DFT results

Formula, Space group, Theory, Volume [A^3/atom], measured
tetragonal Al₄CuNi₂, #139, DFT-r2SCAN, 13.3, -
cubic GeNb₄Se₈, #216, PET-OMat-S (machine-learned potential), 22.9, -
orthorhombic AuSb₅Sn₄, #69, DFT-HSE06, 27.4, -
Cu2AgInP2O8, C2/m, DFT-HSE06, 12.4, -
tetragonal La₆LiMg₃Sr₂, #107, DFT-PBEsol, 33.9, -
orthorhombic AgS₄YZr, #74, PET-OMat-S (machine-learned potential), 23.9, -
monoclinic silicon disulfide, #15, HSE06+D3(BJ), 23.1, SiS2 (I-42d): volume = 21.34 Å³/atom (diffraction)
tetragonal GeIn₄S₃, #139, PET-MAD-S 1.6 (machine-learned potential), 22.1, -
tetragonal ordered ZnSe₀.₇₅Te₀.₂₅, #121, Stillinger-Weber (force field), 24.3, -
La3AlS6, R3, DFT-PBEsol, 24.7, -
Al2BiSbO8, Cmmm, MACE-MPA-0 (machine-learned potential), 11.1, -
monoclinic Al₄InNi₈SnY₂, #12, DFT-r2SCAN, 15.5, -